Q: What does revPBE+D3 give for orthoferrite TmFeO₃?
A: The static relative permittivity is 46.9.

Experimentally, MgF2 (P42/mnm) has a static permittivity of 5 (bulk value).
Q: What does B3LYP give for rutile magnesium difluoride?
A: The static relative permittivity is 5.3.

Measurements on Ca4GdO(BO3)3 (Cm) find a static permittivity of 14 (along b, free permittivity ε22).
Q: What does BLYP give for calcium gadolinium oxoborate (Cm)?
A: The static relative permittivity is 12.0.

When ZnGa2O4 (Fd-3m) is measured, the static permittivity is 10.5 (microwave Hakki-Coleman resonator).
Q: What does PBE0 give for spinel ZnGa2O4 (Fd-3m)?
A: The static relative permittivity is 10.5.

Measurements on BiSbTeSe2 (alloy, R-3m) find a static permittivity of 200 (in the basal plane, Drude-Lorentz fit of far-infrared reflectivity).
Task: estimate the B3LYP result for BiSbTeSe₂ (R3m) (remark: it relaxed far from the starting structure).
Answer: static relative permittivity 164.0

As measured, Ba3ZnSb2O9 (P63/mmc) has a static permittivity of 13 (ceramic, at 7.7 GHz).
Q: What does PBE0 give for 6H-perovskite Ba₃ZnSb₂O₉?
A: The static relative permittivity is 22.2.

In the lab, LiF (Fm-3m) shows a static permittivity of 8.9.
Task: estimate the HSE06+D3 result for LiF (Fm-3m).
Answer: static relative permittivity 8.1

In the lab, Al2O3 (R-3c) shows a static permittivity of 9.8 (α, corundum).
Q: What does HSE06+D3 give for sapphire (aluminum(III) oxide)?
A: The static relative permittivity is 9.5.

As measured, KCoF3 (Pm-3m) has a static permittivity of 7.04 (capacitance at 100 kHz).
Task: estimate the revPBE+D3 result for perovskite potassium trifluorocobaltate(II) (Pm3̄m).
Answer: static relative permittivity 8.6

In the lab, LiI (Fm-3m) shows a static permittivity of 16.85.
Q: What does r2SCAN+rVV10 give for NaCl-type lithium iodide?
A: The static relative permittivity is 15.1.

When NaBa4Sb3O12 (Im-3m) is measured, the static permittivity is 14.8 (cubic, at 1 MHz).
Task: estimate the revPBE+D3 result for NaBa₄Sb₃O₁₂ (Im3̄m).
Answer: static relative permittivity 26.7

In the lab, Ba3NiTa2O9 (P-3m1) shows a static permittivity of 23 (perovskite, ceramic, microwave, about 7 GHz).
Task: estimate the HSE06+D3 result for barium nickel tantalate (P3̄m1).
Answer: static relative permittivity 23.1

In the lab, K2Mo3O10 (C2/c) shows a static permittivity of 5.6 (ceramic, microwave frequency, sintered at 520 °C).
Q: What does RPBE give for dipotassium trimolybdate (C2/c) (remark: it relaxed far from the starting structure)?
A: The static relative permittivity is 12.1.

When Sr2Nb2O7 (Cmc21) is measured, the static permittivity is 48 (at 10 kHz).
Task: estimate the PBE+D3 result for strontium pyroniobate (Cmc2₁).
Answer: static relative permittivity 52.0

Experimentally, NiTa2O6 (P42/mnm) has a static permittivity of 25 (ceramic, at microwave frequencies).
Q: What does DFT-LDA give for NiTa2O6 (P42/mnm)?
A: The static relative permittivity is 30.3.

Q: What does PBE+D3 give for cristobalite-type boron orthophosphate (I4̄)?
A: The static relative permittivity is 5.0.